r2SCAN+rVV10 run on Rb3Np3SnS8 (R-3m) finished: closest Sn–S contact distance = 2.72 Å, closest Np–S contact distance = 2.78 Å, closest Rb–S contact distance = 3.31 Å
r2SCAN+rVV10 run on La4AsSe3 (Pm-3m) finished: principal EFG component V_zz at the As site = 0.00 ×10²¹ V/m², principal EFG component V_zz at the Se site = 1.02 ×10²¹ V/m², Se-site field-gradient asymmetry parameter = 0.00
hybrid DFT (HSE06) run on Li3Ni2SbO6 (C2/m) finished: computed direct band gap = 4.77 eV, computed E_g (with SOC) = 4.71 eV
DFT (r2SCAN) run on Sr3Ni2Ga3 (C2/m) finished: bulk modulus = 42 GPa
r2SCAN+rVV10 run on C24H36N2O6 (P-1) finished: number of electrons in occupied 2p states per C atom = 2.8, occupied C 2p band center relative to the valence band maximum = -4.65 eV, number of electrons in occupied 1s states per H atom = 0.6, occupied H 1s band center relative to the valence band maximum = -5.69 eV, number of electrons in occupied 2p states per O atom = 4.9, occupied O 2p band center relative to the valence band maximum = -3.08 eV
r2SCAN+rVV10 run on Bi2CuScSe5 (Cmc21) finished: conduction-band effective mass along a = 0.19 m0, b-axis electron effective mass = 0.28 m0, electron effective mass along c = 0.41 m0
hybrid DFT (HSE06) run on Cu2Nb8O21 (C2/m) finished: computed direct band gap = 2.14 eV, computed E_g (with SOC) = 2.09 eV; vs experiment: band gap 1.65 eV (powder, UV-vis diffuse reflectance)
DFT (r2SCAN) run on BeGa2S4 (I-4) finished: formation energy from the elements = -0.9 eV per atom
DFT (r2SCAN) run on HfZr9Zn2 (P4/mmm) finished: principal EFG component V_zz at the Hf site = -10.4 ×10²¹ V/m², Hf-site field-gradient asymmetry parameter = 0.00, Hf quadrupolar coupling constant C_Q (absolute value) = 844 MHz, Hf NQR frequency ν_NQR (highest line) = 181 MHz, principal EFG component V_zz at the Zn site = 0.75 ×10²¹ V/m², Zn-site field-gradient asymmetry parameter = 0.00
DFT (r2SCAN) run on Zr5NiRu4 (P4/mmm) finished: partial DOS of Zr 4d states at E_F per eV and Zr atom = 0.32, partial DOS of Ni 3d states at E_F per eV and Ni atom = 0.30, partial DOS of Ru 4d states at E_F per eV and Ru atom = 0.18
DFT (r2SCAN) run on Sc4Cu3Au2 (C2/m) finished: absorption cross section per particle volume (C_abs/V) for a small sphere immersed in water, 400 to 700 nm = 22 μm²/μm³, absorption cross section per particle volume (C_abs/V) for a small sphere immersed in water, 700 to 1350 nm = 6.8 μm²/μm³
DFT (r2SCAN) run on YRhPtAu (Pmmm) finished: mean Bader basin volume V_Bader of Y = 12.6 Å³, mean Bader basin volume V_Bader of Rh = 17.7 Å³, mean Bader basin volume V_Bader of Pt = 20.1 Å³, mean Bader basin volume V_Bader of Au = 19.4 Å³
r2SCAN+rVV10 run on MgZnBi (C2/m) finished: ε_1 at 633 nm = 12, optical dielectric constant (imaginary part, 633 nm) = 25
r2SCAN+rVV10 run on K4HfSe4 (P42/nmc) finished: formation energy from the elements = -1.5 eV per atom
DFT (r2SCAN) run on Nb6CrGa2 (P-62m) finished: atomic volume = 17 A^3/atom
DFT (r2SCAN) run on Pb2BiAlS5 (Cmc21) finished: atomic volume = 24 A^3/atom
r2SCAN+rVV10 run on Ba2AlSe4 (P21/c) finished: mean atoms-in-molecules (AIM) charge on Ba = 1.46 e, mean atoms-in-molecules (AIM) charge on Al = 2.23 e, mean atoms-in-molecules (AIM) charge on Se = -1.29 e
DFT (r2SCAN) run on Rh2Ga2Ge (P-3m1) finished: average interband ε₂ between 800 and 2500 nm = 13
DFT (r2SCAN) run on Mn2ZnC (P63/mmc) finished: mean atoms-in-molecules (AIM) charge on Mn = 0.82 e, mean atoms-in-molecules (AIM) charge on Zn = -0.27 e, mean atoms-in-molecules (AIM) charge on C = -1.38 e
DFT (r2SCAN) run on Ba2YGaO5 (P21/c) finished: mean Bader basin volume V_Bader of Ba = 24.4 Å³, mean Bader basin volume V_Bader of Y = 12.3 Å³, mean Bader basin volume V_Bader of Ga = 9.2 Å³, mean Bader basin volume V_Bader of O = 15.7 Å³
DFT (r2SCAN) run on antiperovskite Pr3AlC (Pm-3m) finished: reflectance dip wavelength = 740 nm, dip reflectance = 44 %
DFT (r2SCAN) run on Sc3PdGa3Ge2 (P-62m) finished: closest Ga–Ge contact distance = 2.59 Å, closest Pd–Ga contact distance = 2.59 Å, closest Sc–Pd contact distance = 2.79 Å
DFT (r2SCAN) run on Ag3AlF6 (Fm-3m) finished: number of electrons in occupied 4d states per Ag atom = 10, occupied Ag 4d band center relative to the valence band maximum = -2.02 eV, number of electrons in occupied 3p states per Al atom = 0.5, occupied Al 3p band center relative to the valence band maximum = -5.80 eV, number of electrons in occupied 2p states per F atom = 5.7, occupied F 2p band center relative to the valence band maximum = -4.67 eV
DFT (r2SCAN) run on Ti2Nb3Al4 (C2/m) finished: bare intraband plasma frequency ħω_p = 2.99 eV, minimum unscreened ħω_p over polarizations = 2.55 eV, lowest bulk plasmon energy = 17.98 eV, solar absorptance of an opaque sample = 41 %, T_vis of a 10 nm film = 22 %, hyperbolic bandwidth = 0.00 eV